| formula | space group | system | functional | remark | result | observed |
|---|---|---|---|---|---|---|
| Li$_4$Fe$_3$NiO$_8$ | R$\bar{3}$m | -2.4% (0001) biaxial strain | DFT-PBEsol | doubtful | maximum spin magnetic moment on a single atom 1.123 μ_B; strain energy E$_s$ 10.37 meV per atom | - |
| ordered Sn$_{0.75}$Ge$_{0.25}$O | Cm | - | rev-vdW-DF2 | - | formation energy -1.29 eV per atom | - |
| PtNiSi$_2$ | Pmn2$_1$ | +0.8% (100) biaxial strain | DFT-PBE | - | cell parameter a 3.489 Å; cell parameter along the b axis 5.446 Å; c-axis lattice parameter 5.883 Å; ρ 9.209 g/cm^3; mean nearest-neighbour (NN) spacing 2.370 Å; shortest bond length from Ni to its first coordination sphere 2.373 Å | - |
| Ti$_9$Nb | P$\bar{6}$m2 | P = 20 GPa | GFN1-xTB (tight binding) | - | cell volume per atom 15.4 Å3/atom | - |
| TiSiC$_2$ | Cm | -1.2% (001) biaxial strain | PET-OMat-S (machine-learned potential) | - | strain energy E$_s$ 3.432 meV per atom; ⟨σ$_∥$⟩ (tension positive) -3.904 GPa | - |
| ordered Mg$_{0.5}$Cd$_{0.5}$Se | R3m | P = 4.5 GPa | DFT-PBEsol | - | cell volume per atom 25.1 Å3/atom | - |
| MgCd$_2$SeTe$_2$ | P3m1 | uniaxial [1$\bar{1}$00] strain of -2.4% | DFT-PBEsol | - | strain energy E$_s$ 2.430 meV per atom; σ (uniaxial, tension positive) -0.943 GPa | - |
| Na$_2$RuO$_3$ | C2/m | - | DFT-PBE | - | mean bond length between the Ru site and its 6 nearest neighbours 2.047 Å | - |
| BiAlO$_3$ | P4mm | - | PBE+D3(BJ) | - | cell volume per atom 11.8 Å3/atom | - |
| L12 LaPd$_3$ | - | -2% (001) biaxial strain | DFT-PBEsol | - | lowest zone-centre optic mode frequency (negative when imaginary) 99.68 cm-1 | - |
| PtSn$_3$S$_7$Se | P3m1 | - | hybrid DFT (HSE06) | - | calculated direct band gap 2.008 eV | - |
| CdCo2O3 | I-4m2 | - | DFT-PBE | not the ground state | cell volume per atom 13.3 Å3/atom | - |
| AgSbO3 | R-3 | on the lattice of KSbO3 | hybrid DFT (HSE06) | - | calculated direct band gap 1.927 eV | AgSbO3 (Fd-3m): optical gap = 2.3 eV (at room temperature, by spectroscopic ellipsometry, on a polished pressed pellet) |
| Sn$_3$Se$_4$S$_2$ | - | ultrathin sheet, -1% in-plane uniaxial strain perpendicular to the shortest lattice vector | DFT-PBE | - | calculated direct band gap 1.294 eV | - |
| Na$_2$MgSn | P6$_3$/mmc | - | mBJ | - | calculated bandgap energy 0.43 eV | - |
| Sn3SiO8 | R-3 | -1% biaxial strain in the (0001) plane | rigid-ion Morse (force field) | - | strain energy E$_s$ 3.774 meV per atom; ⟨σ$_∥$⟩ (tension positive) -5.995 GPa | - |